Calculated properties

| compound | space group | system | theory | remark | result | measured |
|---|---|---|---|---|---|---|
| rock-salt lead(II) telluride | Fm-3m, No. 225 | O_i^{0}, 32-atom simulation cell | PBEsol | - | largest atomic shift in the host crystal 0.688 Å | - |
| Mo1 Re1 S4 | Cm, No. 8 | two-dimensional structure, 1 ML | PBE | - | average DOS within approximately ±0.2 eV of the Fermi level 0.499 states/eV per atom | - |
| AlP (aluminium phosphide) | I-4m2, No. 119 | V_P^{0}, biaxially strained by -2% in the (001) plane, cell of 32 atoms | PBE+D3(BJ) | - | M_tot per cell 0.926 Bohr magnetons; largest single-site spin moment (m_max) 0.160 Bohr magnetons | - |
| Ga5 In1 S6 | - | two-dimensional structure | PBEsol | doubtful | electron affinity (EA) 3.88 eV | - |
| Bi2O2Se (bismuth oxyselenide) | I4/mmm, No. 139 | (101) face, film 11.1 angstroms in thickness | PBEsol | - | γ_surf 0.51 J m⁻² | - |
| cubic gallium(III) phosphide(110) surface | - | film 13.6 angstroms in thickness | PBE | - | electron affinity (EA) 4.27 eV | electron affinity = 3.74 eV ((110) face, photoemission ionisation energy less the band gap) |
| Zn5S2Se2Te | R3m | (11-20) surface, 7.9 Å film | PBE | - | E_vac − E_VBM 5.45 eV | - |
| As4 O2 S1 Se3 | - | two-dimensional structure | HSE06@PBE | doubtful | electron affinity (EA) 4.35 eV | - |
| As1 Au1 Ca1 | P63/mmc, No. 194 | La_Ca, 12.5% La doping | r2SCAN | - | computed ε(lowest unoccupied) − ε(highest occupied) 0.000 eV | - |
| In4GaP5 | Imm2 | - | PBEsol | - | hole effective mass (harmonic mean over directions) 0.135 mₑ | - |
| Ga1 N3 Sc2 | Cmc21, No. 36 | - | PBEsol | - | atomic volume 12.5 Å³/atom | - |
| Ga1 In3 Sb4 | P-43m, No. 215 | Sb_i^{0}, 32-atom simulation cell, with respect to the elemental phases | PBE | doubtful | ΔEf 2.12 eV | - |